SnSi6C7 (space group R3m), boron incorporated on the carbon sublattice (site 4 of 7), 4.76% B doping by GFN1-xTB (tight binding) -> calculated largest spacing between adjacent energy levels near the Fermi level 1.266 eV, calculated electronic gap between occupied and empty levels 0.000 eV
YAl3In2N6 (space group P3m1), carbon incorporated on the nitrogen sublattice (site 1 of 6), 1 out of 24 by r2SCAN+D3(BJ)-ATM -> substitutional energy 4.30 eV
AlInGaPSb2 (space group C2221), (110) surface, 17.2 Å film by PBEsol -> average nearest-neighbor distance 2.557 angstrom, distance between the top and bottom atomic planes of the slab 15.79 angstrom, minimum nearest-neighbour distance 2.381 angstrom
Ge3SSeTe (space group Cm), (010) surface, 6.0 Å film by HSE06 -> E_vac − E_CBM 4.09 eV
Ba3Mg2ZnB3O9F3 (space group R3) by vdW-DF-cx -> harmonic average of the effective mass of holes over crystal directions 2.277 m_0
galena (PbS), (1 1 0) slab, 10.6 Å thick film by HSE06 -> calculated energy gap 0.49 eV [measured: bulk PbS (Fm-3m): band gap 0.39 eV (300 K)]
cubic V3Si by PBE (remark: doubtful) -> DOS within ~0.4 eV of EF 1.165 states/eV per atom
ZnSiCS (space group R3m), arsenic incorporated on the carbon sublattice, 1 out of 7 by PBE+D3(BJ) -> DOS within ~0.4 eV of EF 0.242 states/eV per atom
Ga2BAl3As6 (space group P31m) by mBJ -> harmonic average of the effective mass of holes over crystal directions 0.281 m_0
KNa3In4Te8 (space group P422) by PBEsol+D3(BJ) -> me* 0.24 m_0
NbWSSe3 (space group Pmm2), antimony incorporated on the niobium sublattice (next to 4 S and 2 Se), 1 out of 4 by optB88-vdW (remark: doubtful: it includes the strain energy of another functional's geometry) -> substitutional energy 4.85 eV
Ta2Mo2AsP3(0 1 0) (space group Cm), 6.6 Å thick film by PBEsol -> calculated energy gap 0.00 eV
AlBP2, silicon incorporated on the aluminum sublattice in a sheet, 1 out of 8 by PBE0@PBE -> calculated largest spacing between adjacent energy levels near the Fermi level 1.901 eV, calculated electronic gap between occupied and empty levels 1.047 eV, net spin magnetisation per cell 1 μ_B, maximum atom-resolved spin moment 0.120 μ_B
AgCuSn, (001)-oriented film, approximately 13 Å thick, with In on the outermost Sn sites by PBEsol -> DOS within ~0.2 eV of EF 0.439 states/eV per atom
rock salt ZnO(0 0 1) (space group Fm-3m), 14.9 Å thick film by HSE06@PBE -> calculated direct gap Eg,dir 3.793 eV [measured: bulk ZnO (P63mc): band gap 3.4 eV]
GeSiCSn (space group P3m1), (11-20) surface, 7.4 Å film by PBE -> E_vac − E_CBM 4.19 eV